Simulation summary

C10H8O2 (P-1) / r2SCAN+rVV10 / volume: 9 Å³ per atom [lab value: volume 9.27 Å³/atom (295 K, diffraction)]